At the BLYP level, a (110)-oriented surface of MnFe in P4/mmm (6.9 Å thick) (remark: doubtful) shows an electronic density of states near the Fermi level (within about 0.2 eV) of 1.835 states/eV per atom.
At the GGA-PBE level, a (010)-oriented surface of WSiGe in Cmmm (4.0 Å thick) shows an electronic density of states near the Fermi level (within about 0.2 eV) of 0.964 states/eV per atom.
According to r²SCAN, a (100)-oriented surface of D023 ZrAl3 (4.0 Å thick) has an electronic density of states near the Fermi level (within about 0.2 eV) of 0.593 states/eV per atom.
According to PBE+D3(BJ), a (100)-oriented surface of Li3Mg2 in C2/m (7.2 Å thick) has an electronic density of states near the Fermi level (within about 0.2 eV) of 0.584 states/eV per atom.
At the LDA level, a (010)-oriented surface of TaMo4 in Fmmm (9.1 Å thick) shows an electronic density of states near the Fermi level (within about 0.2 eV) of 0.876 states/eV per atom.
According to r²SCAN, the (010) surface of W3MoSi8 in Cmmm (3.9 Å film) has an electronic density of states near the Fermi level (within about 0.2 eV) of 1.029 states/eV per atom.
At the GGA-PBEsol level, a (101) slab of Co2B (with a thickness of about 8 Å) shows an electronic density of states near the Fermi level (within about 0.2 eV) of 1.208 states/eV per atom, a spin polarization near EF of -57.51 % and a highest spin moment of any atom of 1.218 Bohr magnetons.
At the r²SCAN level, ordered Ta0.5Nb0.5C in P4/mmm shows an electronic density of states near the Fermi level (within about 0.2 eV) of 0.316 states/eV per atom and an average Fermi velocity of 9.121 10⁵ m/s.
At the LDA level, CoCu in R-3m shows an electronic density of states near the Fermi level (within about 0.2 eV) of 1.128 states/eV per atom, an average Fermi velocity of 3.054 10⁵ m/s, a spin polarization near EF of -62.91 % and a highest spin moment of any atom of 1.384 Bohr magnetons.
According to GGA-PBE, a (111)-oriented surface of L12 Ni3Fe (4.0 Å thick) has an electronic density of states near the Fermi level (within about 0.2 eV) of 1.114 states/eV per atom, a spin polarization near EF of -69.22 % and a highest spin moment of any atom of 2.849 Bohr magnetons.
According to GGA-PBEsol, a (100)-oriented surface of Fe2Ni in C2/m (18.4 Å thick) has an electronic density of states near the Fermi level (within about 0.2 eV) of 0.955 states/eV per atom, a spin polarization near EF of -25.00 % and a highest spin moment of any atom of 2.776 Bohr magnetons.
According to LDA, FeB-type MnB in Pnma has an electronic density of states near the Fermi level (within about 0.2 eV) of 0.796 states/eV per atom, a spin polarization near EF of 28.77 % and a highest spin moment of any atom of 1.625 Bohr magnetons.
According to LDA (VWN), a (110)-oriented surface of cubic ZrN (6.5 Å thick) has an electronic density of states near the Fermi level (within about 0.2 eV) of 0.496 states/eV per atom.
According to GGA-PBE, the (0001) surface of Lu in P63/mmc (10.7 Å film) has an electronic density of states near the Fermi level (within about 0.2 eV) of 2.276 states/eV per atom.
At the GGA-PBE level, a (010)-oriented surface of ScNbSi2 in Pmc21 (15.6 Å thick) shows an electronic density of states near the Fermi level (within about 0.2 eV) of 0.555 states/eV per atom.
At the GGA-PBEsol level, a (100)-oriented surface of rutile-type IrO2 (11.4 Å thick) shows an electronic density of states near the Fermi level (within about 0.2 eV) of 0.808 states/eV per atom.
According to GGA-PBEsol, a (111) slab of RuGe2 (thickness of about 14 Å, with substitution of the outermost Ge by Si) has an electronic density of states near the Fermi level (within about 0.2 eV) of 0.682 states/eV per atom.
At the GGA-PBE level, a (11-20)-oriented surface of LiPt in P-6m2 (6.9 Å thick) shows an electronic density of states near the Fermi level (within about 0.2 eV) of 0.506 states/eV per atom.
At the RPBE level, body-centered cubic K shows an electronic density of states near the Fermi level (within about 0.2 eV) of 0.744 states/eV per atom and an average Fermi velocity of 8.277 10⁵ m/s.
According to LDA (VWN), a (110)-oriented surface of B2 PdAl in Pm-3m (8.7 Å thick) has an electronic density of states near the Fermi level (within about 0.2 eV) of 0.409 states/eV per atom.
Experiment gives Co (cubic close-packed (fcc), nanocrystalline, Fm-3m) an ordered moment of 1.8 μB (film, 21.6 nm, for Co, 300 K, SQUID magnetometry). According to RPBE, beta-Co has an electronic density of states near the Fermi level (within about 0.2 eV) of 1.121 states/eV per atom, an average Fermi velocity of 3.926 10⁵ m/s, a spin polarization near EF of -75.99 % and a highest spin moment of any atom of 1.648 Bohr magnetons.
At the GGA-PBEsol level, a (11-20)-oriented surface of MnCoSn in P63/mmc (4.3 Å thick) shows an electronic density of states near the Fermi level (within about 0.2 eV) of 0.871 states/eV per atom, a spin polarization near EF of -21.65 % and a highest spin moment of any atom of 3.063 Bohr magnetons.
At the PBE+SOC level, a (0001) film of AuAg3 (about 7 Å thick, with Pt for the outermost Ag) (remark: doubtful) shows an electronic density of states near the Fermi level (within about 0.2 eV) of 0.787 states/eV per atom.
At the GGA-PBE level, the (11-20) surface of ScTiCN in R3m (7.8 Å film) shows an electronic density of states near the Fermi level (within about 0.2 eV) of 0.265 states/eV per atom.